Simulation summary

Compound; Symmetry; System; experiment; Functional; Remark; Result
tetragonal Tc5Si3; I4/mcm, no. 140; -; -; r²SCAN; -; "current spin polarization (I_maj − I_min)/(I_maj + I_min) 0.00 %; lowest Drude plasma frequency in any crystal direction 2.47 eV; intraband plasma frequency maximised over crystal directions 3.67 eV; resistivity scaling figure of merit ρ0 × λ 14.5 10⁻¹⁶ Ω m²; ρλ along the best axis 10.3 10⁻¹⁶ Ω m²; ρ0λ along the worst transport axis 18.4 10⁻¹⁶ Ω m²"
orthorhombic ScInS3; Fddd, no. 70; -; -; r2SCAN+rVV10; -; formation enthalpy -1.43 eV atom⁻¹
monoclinic ordered Mg0.8Zn0.2O; C2/m, no. 12; -; -; r²SCAN; -; "a-axis lattice thermal conductivity at 300 K (r2SCAN, phonon BTE) 15.73 W m⁻¹ K⁻¹; κph(300 K) parallel to b from the Peierls–Boltzmann equation at the r²SCAN level 21.17 W m⁻¹ K⁻¹; lattice thermal conductivity along [001] at 300 K obtained by solving the BTE with r2SCAN force constants 14.03 W m⁻¹ K⁻¹; thermal-conductivity-weighted median phonon mean free path at 300 K from r2SCAN BTE calculations 52.4 nm; lattice contribution to the thermal conductivity at 300 K (directional average, single isotope per element, r2SCAN + BTE) 16.89 W m⁻¹ K⁻¹; 4-phonon to total scattering rate ratio τ_4ph⁻¹/τ_tot⁻¹ for heat-carrying modes at 300 K (r2SCAN) 8.2 %"
cubic CuBC4N4; P-43m, no. 215; -; -; r2SCAN+rVV10; -; "lowest optical phonon frequency ω_opt(Γ) 76 1/cm; highest zone-centre phonon wavenumber with the longitudinal-optical (LO) correction 2318 1/cm"
orthorhombic ZnSnN2; Pna21, no. 33; -; -; HSE06; -; "κL along the highest-κL direction (BTE, HSE06, 300 K) 47.87 W m⁻¹ K⁻¹; increase in lattice thermal conductivity on isotopic purification at 300 K (HSE06) 15.2 %"
rhombohedral Y2Rh3Al; R-3m, no. 166; -; -; r²SCAN; -; V/N 17.8 Å3/atom
Sr2SiO4; Cmc21; (001) surface; -; r²SCAN; perhaps lowered by a distortion; surface energy σ 0.44 J/m²
Ba2Ni2Cu; R-3m; (0001) surface; -; r2SCAN+rVV10; -; surface energy σ 0.32 J/m²
monoclinic SnTaO3; C2, no. 5; -; -; r²SCAN; -; formation enthalpy -2.36 eV atom⁻¹
rhombohedral Bi2InS4; R-3m, no. 166; -; -; r2SCAN+rVV10; -; incompressibility 36 GPa
orthorhombic MoRh2(103); Pnma, no. 62; -; -; r²SCAN; -; work function φ 4.71 eV
Pb2Bi2O2S3; C2/m; -; -; Boltzmann equation in r2SCAN+rVV10; -; "relative coherence contribution to the lattice thermal conductivity at 300 K (BTE, r2SCAN) 13.20 %; max-to-min anisotropy ratio of the phonon thermal conductivity at 300 K from r²SCAN BTE calculations 3.33; lowest principal lattice thermal conductivity at 300 K from the phonon Boltzmann equation with r2SCAN force constants 0.86 W m⁻¹ K⁻¹; r2SCAN Boltzmann-equation mean phonon linewidth relative to frequency at 300 K 4.19 %; average lattice thermal conductivity at 300 K from the Boltzmann transport equation with r2SCAN 1.69 W m⁻¹ K⁻¹"
In3AlSb4; I-42m; -; -; AMSET without the carriers' screening of phonons (r2SCAN's bands fitted to HSE06's, with spin-orbit coupling); -; "AMSET-predicted Seebeck coefficient α at 900 K for 10¹⁹ cm⁻³ electron doping -165 μV K⁻¹; polar optical phonon scattering rate of electrons in the pure crystal at 900 K 16.4 per ps"
CaSc2O4; Pnma; -; -; HSE06; -; κL along the highest-κL direction (BTE, HSE06, 300 K) 11.02 W m⁻¹ K⁻¹
tetragonal Ga2GeTe; I-42d, no. 122; -; -; Boltzmann equation in r2SCAN+rVV10; -; "max-to-min anisotropy ratio of the phonon thermal conductivity at 300 K from r²SCAN BTE calculations 1.16; lowest principal lattice thermal conductivity at 300 K from the phonon Boltzmann equation with r2SCAN force constants 9.56 W m⁻¹ K⁻¹; mean fractional phonon linewidth ⟨Γ/ω⟩ at T = 300 K from vdW-corrected r²SCAN 0.9 %; average lattice thermal conductivity at 300 K from the Boltzmann transport equation with r2SCAN 10.55 W m⁻¹ K⁻¹"
tetragonal ordered Mg0.5Cd0.5GeP2; I-4, no. 82; wavelength: 213, thickness: 1200, diameter: 40, bias: 3, gap: HSE06, bands: hse06; -; HSE06, with r2SCAN's spin-orbit correction; -; theoretical band gap energy Eg of the photodiode material 2.18 eV
rhombohedral Sr3MoO6; R-3, no. 148; -; -; a calculation of effective masses (r2SCAN on HSE06's structure, without spin-orbit coupling); -; energy separation between the highest and second-highest valence bands at the VBM k-point 0.08 eV
cubic LiZnP; F-43m, no. 216; -; band gap = 2.04 eV (optical measurement at room temperature); HSEsol; -; theoretical energy band gap 1.78 eV
β-YF3; -; -; density = 5.069 g/cm³ (orthorhombic YF3 type, X-ray density, X-ray diffraction), cohesive energy = 6.14 eV per atom (heats of formation); r²SCAN; -; "mass density 5.06 g cm⁻³; decomposition energy ΔEd (compound minus competing phases) -1051 meV atom⁻¹; E_coh 6.18 eV atom⁻¹"
tetragonal TiFePd6; P4/mmm, no. 123; -; -; r2SCAN+rVV10; -; V/N 14.4 Å3/atom
ullmannite-type BiIrSe; -; -; density = 12.82 g/cm³ (pyrite type, 298 K, ordered, X-ray density); r2SCAN+rVV10; -; "mass density 12.64 g cm⁻³; decomposition energy ΔEd (compound minus competing phases) -79 meV atom⁻¹; E_coh 4.61 eV atom⁻¹"
tetragonal Zr3GeO8; I-42m, no. 121; -; -; HSE06; -; theoretical energy band gap 5.74 eV
monoclinic MgZn2Te3; Cc, no. 9; -; -; Boltzmann equation in r2SCAN+rVV10; -; "max-to-min anisotropy ratio of the phonon thermal conductivity at 300 K from r²SCAN BTE calculations 1.11; lowest principal lattice thermal conductivity at 300 K from the phonon Boltzmann equation with r2SCAN force constants 11.35 W m⁻¹ K⁻¹; r2SCAN Boltzmann-equation mean phonon linewidth relative to frequency at 300 K 1.04 %; average lattice thermal conductivity at 300 K from the Boltzmann transport equation with r2SCAN 11.96 W m⁻¹ K⁻¹"
monoclinic Na2VO3; C2/c, no. 15; -; -; r²SCAN; the magnetic order is undecided; "largest atom-resolved magnetic moment 0.81 μB; saturation magnetisation μ_0M_s 0.18 T; magnetic energy difference ΔE = E_other − EFM (lowest-energy other order) 0.0 meV per magnetic atom"